{"compound": "La5 N1 S4", "space_group": "R3̄m, No. 166", "method": "SevenNet-0 (machine-learned potential)", "volume [Å³ per atom]": 23.9}
{"compound": "ordered Rb₀.₅Li₀.₅Br(100)", "space_group": "Immm, No. 71", "system": "4.3 Å film", "method": "r2SCAN+D3(BJ)", "calculated smallest direct gap [eV]": 5.115}
{"compound": "Al1 Zn1", "space_group": "P4/mmm, No. 123", "method": "r2SCAN+SOC", "density of states within about 0.4 eV of the Fermi level [states/eV per atom]": 0.307}
{"compound": "ordered Hf₂.₅Zr₀.₅Co", "space_group": "Cm, No. 8", "method": "HSE06", "volume [Å³ per atom]": 19.5}
{"compound": "As1 In2 N1(110)", "space_group": "Pmc2₁, No. 26", "system": "6.7 Å film", "method": "BEEF-vdW", "remark": "doubtful: it includes the strain energy of another functional's geometry", "surface energy [J/m²]": 0.50}
{"compound": "MgCd2STe2", "space_group": "Cm", "system": "(010) surface, 4.4 Å film", "method": "GGA-PBEsol", "electron affinity [eV]": 3.40}
{"compound": "Bi4 O1 S1 Te4", "space_group": "P2/m, No. 10", "method": "SCAN+rVV10", "electron effective mass [electron masses]": 0.06}
{"compound": "Cu3 Ti4", "space_group": "P6/mmm, No. 191", "method": "GGA-PBEsol", "volume [Å³ per atom]": 14.1}
{"compound": "LiTlZnSe2", "space_group": "C2/m", "method": "HSE06", "calculated widest gap near the Fermi level [eV]": 2.127, "calculated gap between filled and empty levels [eV]": 2.127}
{"compound": "Na2 Ni1 O4 Pb1", "space_group": "P2/m, No. 10", "system": "point defect Pb_Ni⁰, 32-atom cell", "method": "r²SCAN", "net spin moment of the cell [μB]": 6, "largest spin moment on one atom [μB]": 1.672}
{"compound": "Ba3 Ge4 Ir4", "space_group": "I4̄2m, No. 121", "system": "point defect Co_Ir, 1 in 12", "method": "r²SCAN", "density of states within about 0.4 eV of the Fermi level [states/eV per atom]": 0.530}
{"compound": "Al1 Y1(110)", "space_group": "Pm3̄m, No. 221", "system": "10.1 Å film", "method": "GGA-PBEsol", "surface energy [J/m²]": 1.22}
{"compound": "Br1 Ga1 S1", "space_group": "Pmn2₁, No. 31", "method": "TASK", "remark": "doubtful", "hole mass (harmonic mean over directions) [m_e]": 1.287}
{"compound": "Al2 Cu1 Mo5", "space_group": "P4̄m2, No. 115", "system": "point defect Cu_Al⁰, 32-atom cell", "method": "N12", "density of states within about 0.4 eV of the Fermi level [states/eV per atom]": 0.665}
{"compound": "Ba4Au3", "space_group": "P-1", "method": "PET-MAD-S 1.6 (machine-learned potential)", "bulk modulus [GPa]": 23}
{"compound": "ordered Sn₀.₇₅Ge₀.₂₅O₂", "space_group": "C222, No. 21", "system": "point defect V_Sn⁰ (site 1 of 2), 36-atom cell, from the pure elements", "method": "SCAN+rVV10", "remark": "doubtful: it includes the strain energy of another functional's geometry", "formation energy [eV]": 11.71}
{"compound": "Cu2 Pd2 Sn1(100)", "space_group": "C2/m, No. 12", "system": "12.6 Å film", "method": "HSE06", "remark": "doubtful: it includes the strain energy of another functional's geometry", "surface energy [J/m²]": 1.13}
{"compound": "chalcopyrite cadmium germanium arsenide", "system": "point defect Lu_Cd, 1 in 8", "method": "optB86b-vdW", "calculated gap between filled and empty levels [eV]": 0.000}
{"compound": "Ag1 Pd2 Sc4", "system": "(0001)-oriented film, about 15 Å thick (on the ordered crystal's own axes), with Er for the outermost Sc", "method": "GGA-PBEsol", "density of states within about 0.2 eV of the Fermi level [states/eV per atom]": 1.915, "spin polarisation near the Fermi level [%]": -54.19, "largest spin moment on one atom [μB]": 2.370}
{"compound": "As2 Na1 O7 Sc1", "space_group": "C2, No. 5", "system": "point defect Sn_As, 25% Sn", "method": "HSE06", "calculated widest gap near the Fermi level [eV]": 3.018, "calculated gap between filled and empty levels [eV]": 2.108, "net spin moment of the cell [μB]": 1, "largest spin moment on one atom [μB]": 0.811}
{"compound": "Bi1 Ta5", "space_group": "P2/m, No. 10", "method": "r²SCAN", "calculated band gap [eV]": 0.00}
{"compound": "Si2 Ti2 W1", "space_group": "P4/mbm, No. 127", "method": "PET-OMAD-S (machine-learned potential)", "formation energy [eV per atom]": -0.75}
{"compound": "Al1 O3 V1", "space_group": "C2/m, No. 12", "method": "GGA-PBEsol", "volume [Å³ per atom]": 9.5}
{"compound": "Mn1 Si1 Y1", "space_group": "Pnma, No. 62", "system": "point defect V_Mn⁰, 24-atom cell, from the pure elements", "method": "r2SCAN+rVV10", "remark": "doubtful: it includes the strain energy of another functional's geometry", "formation energy [eV]": 1.38}
{"compound": "Ge1 O4 Ti1", "space_group": "Pmmm, No. 47", "system": "point defect N_O (next to 1 Ge and 2 Ti), 1 in 24", "method": "HSE06", "lattice constant a [Å]": 2.906, "lattice constant b [Å]": 6.366, "lattice constant c [Å]": 6.394, "mean distance from the doped site to its 3 nearest neighbours [Å]": 1.977, "change in volume per atom [%]": 0.434}
{"compound": "C1 Ga1 Zr3", "space_group": "Cmcm, No. 63", "method": "r²SCAN", "density of states within about 0.4 eV of the Fermi level [states/eV per atom]": 0.616}
{"compound": "NiWO₄ (nickel tungstate)", "space_group": "P2/c, No. 13", "system": "point defect As_W, 12.5% As", "method": "r2SCAN+rVV10", "remark": "not the ground state", "calculated widest gap near the Fermi level [eV]": 1.493, "calculated gap between filled and empty levels [eV]": 0.000, "lab value": "undoped NiWO4 (wolframite, P2/c): band gap = 2.97 eV"}
{"compound": "Mg5 O6 V1", "space_group": "C2/m, No. 12", "method": "r²SCAN", "largest spin moment on one atom [μB]": 2.374}
{"compound": "Br2 Cl4 K1 Rb1 Zr1", "space_group": "I4̄, No. 82", "method": "r²SCAN", "formation energy [eV per atom]": -2.16}
{"compound": "As2 Eu1 Ru2", "system": "(101)-oriented film, about 8 Å thick, with P for the outermost As", "method": "GGA-PBEsol", "mean distance to the nearest neighbour [Å]": 2.463, "height between the outermost atoms [Å]": 6.437, "distance from a replaced site to the nearest atom of the rest of the film [Å]": 2.270}
{"compound": "LiMgN (lithium magnesium nitride)", "space_group": "F4̄3m, No. 216", "system": "(110) face, 5.3 Å film", "method": "GW (G0W0@r2SCAN)", "calculated smallest direct gap [eV]": 2.723, "lab value": "bulk LiMgN (alloy, Fm-3m): band gap = 3.3 eV"}
{"compound": "In1 Mg3 Zn1(100)", "space_group": "C2/m, No. 12", "system": "10.0 Å film", "method": "r²SCAN", "density of states within about 0.2 eV of the Fermi level [states/eV per atom]": 0.341}